1. PtIn2 (Fm-3m): HSE06 volume 21.9 Å³/atom [experiment: volume = 21.37 Å³/atom (diffraction)]
2. In2Al2P3As (R3m, rhombohedral): PET-OMat-S (machine-learned potential) volume 24.2 Å³/atom
3. wurtzite SiGe (P63mc, hexagonal), at 1 gigapascals: rSCAN volume 21.2 Å³/atom
4. LiGaSe2 (P-4m2, tetragonal): HSE06 volume 23.1 Å³/atom [experiment: LiGaSe2 (Pna21): volume = 22.98 Å³/atom (diffraction)]
5. Ti2AlN MAX phase, under biaxial strain of +1% in the (0001) plane: r2SCAN+D3(BJ) volume 13.0 Å³/atom
6. HfAuZn2 (F-43m, cubic): r2SCAN volume 16.6 Å³/atom
7. Rh7Al (Fm-3m): r2SCAN volume 13.7 Å³/atom
8. ZrTi2N (Cmmm, orthorhombic): PBEsol volume 14.7 Å³/atom
9. LaIrSiP (P4/nmm, tetragonal): HSE06 volume 19.8 Å³/atom
10. Hf3TiP4 (P3m1, trigonal): SevenNet-l3i5 (machine-learned potential) volume 17.5 Å³/atom
11. BaSrAsI (R3m), +1.6% biaxial strain in the (11-20) plane: vdW-DF2 volume 42.6 Å³/atom
12. ZnO (P3m1): vdW-DF-cx volume 11.9 Å³/atom [experiment: ZnO (P63mc): volume = 11.90 Å³/atom (293 K, diffraction)]
13. Au2Mn (C2/m): SevenNet-0 (machine-learned potential) volume 17.1 Å³/atom
14. RuGa3 (P42/mnm, tetragonal): r2SCAN+rVV10 volume 17.4 Å³/atom [experiment: volume = 17.56 Å³/atom (diffraction)]
15. Cs2NaAlCl6 (Fm-3m, cubic): rev-vdW-DF2 volume 27.2 Å³/atom
16. In3AlAs4 (I-42m, tetragonal): PBEsol volume 26.7 Å³/atom
17. Pb2SnSe2Te (P-3m1): TM volume 29.6 Å³/atom
18. NbPt3 (P4/mmm, tetragonal): BEEF-vdW volume 16.3 Å³/atom [experiment: NbPt3 (P21/m): volume = 15.35 Å³/atom (diffraction)]
19. ZrSeHCl (R3m, rhombohedral): HSE06+D3(BJ) volume 17.0 Å³/atom
20. CuInS2 (P3m1, trigonal): LDA volume 18.3 Å³/atom [experiment: CuInS2 (I-42d): volume = 21.22 Å³/atom (diffraction)]
21. Mg2AsP7 (P1), +2% biaxial strain in the (001) plane: PBEsol0+SOC volume 20.2 Å³/atom
22. ZnSe, at 2 gigapascals: r2SCAN+D3(BJ) volume 21.8 Å³/atom [experiment: ZnSe (F-43m) at ambient pressure: volume = 22.55 Å³/atom (diffraction)]
23. ScTaO4 (I-4m2, tetragonal), -0.75% [001] uniaxial strain: r2SCAN volume 13.2 Å³/atom
24. Hg2Zn3S5 (R3m, rhombohedral): r2SCAN+D4 volume 21.7 Å³/atom
25. HfNb2Te6 (P-31m, trigonal): rVV10 volume 28.8 Å³/atom
26. Cs2Na2HfTe4 (C222): r2SCAN+D3(BJ) volume 42.7 Å³/atom
27. Nb3In (Pm-3n, cubic), at 6 gigapascals: AM05 volume 17.5 Å³/atom [experiment: Nb3In (Pm-3n) at ambient pressure: volume = 18.64 Å³/atom (diffraction)]
28. NbPd2 (Immm): TM volume 15.4 Å³/atom
29. ZnSn2C3N6 (C2/m), at 16 GPa: HSE06 volume 11.8 Å³/atom
30. AuPbBi (F-43m, cubic): AM05 volume 27.8 Å³/atom
31. TaCuAl (Imma, orthorhombic): MACE-MPA-0 (machine-learned potential) volume 14.4 Å³/atom
32. ZnGeP2 (P-4m2): r2SCAN volume 19.9 Å³/atom [experiment: ZnGeP2 (I-42d): volume = 20.05 Å³/atom (diffraction)]